When titanium orthosilicate (TiSiO4) [F-43m] is calculated with GGA-PBE, the softest optical mode frequency at q = 0 (negative if unstable) is 25.56 cm-1.
When AlMnVC [P3m1] (33% unlike-species pairs, P3m1 ordering) is calculated with GGA-PBEsol, the magnetization M is 0.38 μB/atom.
We ran GGA-PBEsol on Mo3W2HfN6 [P-3m1] (at 6 GPa) and found that its near-Fermi-level density of states (DOS, window half-width ≈ 0.4 eV) is 0.384 states/eV per atom.
We ran PET-OMat-S (machine-learned potential) on NiCo2Fe [P4/mmm] (biaxial ε_∥ = +1%, (100) plane) and found that its E(ε) − E(0) is 1.297 meV per atom and its ⟨σ_∥⟩ (tension positive) is 1.763 GPa.
When BiInCs2BrCl5 [I4mm] (-1.5% strain applied along the [001] axis) is calculated with GGA-PBE, the mean strain normal to the load axis is 0.164 %.
We ran r²SCAN on KNaBr2 [P-3m1] (on the lattice of KAgBr2) and found that its hole conductivity effective mass (directional harmonic mean) is 1.151 mₑ.
We ran r²SCAN on InAlAg2Te4 [I-4] (biaxial ε_∥ = +0.8%, (001) plane) and found that its out-of-plane strain normal to (001) is -1.098 %.
We ran GGA-PBE on MoTiN2 [P-6m2] (biaxial ε_∥ = +0.8%, (0001) plane) and found that its lattice constant a is 2.889 Å, its unit cell dimension c is 5.562 Å, its mass per unit volume is 7.096 g cm⁻³, its mean nearest-neighbor separation is 2.162 Å, its shortest bond length from Mo to its first coordination sphere is 2.152 Å and its first-shell Mo bond distance (max.) is 2.152 Å.
When Cu3GeO4 [Cm] is calculated with rev-vdW-DF2, the enthalpy of formation is -0.71 eV atom⁻¹.
We ran GGA-PBE on Sn3HfO8 [Pm] (-0.8% strain applied along the [100] axis) and found that its lattice constant a is 5.875 Å, its length of lattice vector b is 3.991 Å, its unit cell dimension c is 9.535 Å, its mass per unit volume is 4.921 g cm⁻³, its mean nearest-neighbor separation is 1.996 Å and its shortest bond length from O to its first coordination sphere is 1.929 Å.
When PtIrMoW [Pmm2] (+1% strain applied along the [001] axis) is calculated with GGA-PBE, the calculated electronic band gap is 0.00 eV.
When MgSnS2 [P4mm] is calculated with rev-vdW-DF2, the softest optical mode frequency at q = 0 (negative if unstable) is 68.05 cm-1.
We ran HSE06 on a 2D slab of PtSSe and found that its calculated electronic band gap is 2.26 eV.
When ZrCa3CAs2 [P-6m2] is calculated with MACE-MPA-0 (machine-learned potential), the enthalpy of formation is -0.50 eV atom⁻¹.
When TiGe [F-43m] is calculated with PW91 (remark: doubtful: the cell is unstable against strain in DFT), the single-crystal elastic constant C11 is 51.87 GPa, the single-crystal elastic constant C12 is 65.69 GPa and the single-crystal elastic constant C44 is -11.94 GPa.
When NaLiO2 [P3m1] is calculated with GGA-PBEsol, the m_e* is 0.75 mₑ.
We ran SCAN on PdPtFe2 [Pmmm] (remark: doubtful: it includes the strain energy of another functional's geometry) and found that its enthalpy of formation is -0.34 eV atom⁻¹.
When NbZr2SiO8 [Cmmm] is calculated with MACE-MPA-0 (machine-learned potential), the softest optical mode frequency at q = 0 (negative if unstable) is -82.61 cm-1.
When Sr2IrSnO6 [P4/mmm] is calculated with SevenNet-0 (machine-learned potential), the Hill-averaged shear modulus G_H is 64.45 GPa, the Young's modulus (Voigt–Reuss–Hill average) is 168.4 GPa, the single-crystal elastic constant C11 is 252.6 GPa, the single-crystal elastic constant C12 is 94.75 GPa, the single-crystal elastic constant C13 is 84.56 GPa and the single-crystal elastic constant C33 is 272.2 GPa.
We ran GGA-PBE on platinum manganese (MnPt) [P4/mmm] and found that its magnetization M is 0.00 μB/atom.
We ran rigid-ion Morse (force field) on ordered Ge0.75Si0.25O2 [P2/m] and found that its cell volume per atom is 9.1 Å³ per atom.
We ran r²SCAN on WSnO5 [I4mm] and found that its calculated lowest direct bandgap is 2.600 eV.
When hafnium monosilicide (HfSi) [Cmmm] is calculated with LAK, the near-Fermi-level density of states (DOS, window half-width ≈ 0.2 eV) is 0.422 states/eV per atom and the average v_F is 5.698 10⁵ m/s.
We ran r²SCAN on MgZnO2 [P3m1] (at 10 GPa) and found that its calculated lowest direct bandgap is 2.512 eV. Experimentally, MgZnO2 (alloy, P63mc) has a band gap of 4.5 eV (film).
When marcasite-type osmium diantimonide (-2% strain applied along the [100] axis) is calculated with GLLB-SC, the m_e* is 0.70 mₑ.
When TaScCl8 [P2] (+6.75% shear deformation between [010] and [100]) is calculated with PBE+D3(BJ), the mean nearest-neighbor separation is 2.341 Å, the shortest bond length from Ta to its first coordination sphere is 2.257 Å and the first-shell Ta bond distance (max.) is 2.507 Å.
We ran Buckingham (force field) on titanium dioxide(B) (biaxially strained by +2.4% in the (010) plane, cell otherwise fixed) and found that its E(ε) − E(0) is 17.82 meV per atom and its ⟨σ_∥⟩ (tension positive) is 9.380 GPa.
We ran GGA-PBEsol on In5AgTe8 [C2] (at 2 GPa) and found that its lattice constant a is 8.605 Å, its length of lattice vector b is 12.13 Å, its unit cell dimension c is 8.617 Å, its mass per unit volume is 6.287 g cm⁻³, its mean nearest-neighbor separation is 2.752 Å and its shortest bond length from In to its first coordination sphere is 2.744 Å.
When BiTlCs2Br6 [Fm-3m] (biaxially strained by -2.4% in the (001) plane, cell otherwise fixed) is calculated with GGA-PBE, the hole conductivity effective mass (directional harmonic mean) is 0.148 mₑ, the E(ε) − E(0) is 6.753 meV per atom and the ⟨σ_∥⟩ (tension positive) is -1.064 GPa.
We ran GGA-PBEsol on V2LiO4 [P2/m] and found that its magnetization M is 0.42 μB/atom.
When Cu2MgN2 [P-3m1] is calculated with r²SCAN, the near-Fermi-level density of states (DOS, window half-width ≈ 0.2 eV) is 0.646 states/eV per atom.
We ran PBE+D3(BJ) on ordered W0.75Mo0.25Se2 [Pmm2] (biaxial ε_∥ = -1%, (010) plane) and found that its lattice constant a is 3.244 Å, its length of lattice vector b is 12.81 Å, its unit cell dimension c is 5.620 Å, its mass per unit volume is 9.096 g cm⁻³, its mean nearest-neighbor separation is 2.525 Å and its shortest bond length from Mo to its first coordination sphere is 2.521 Å.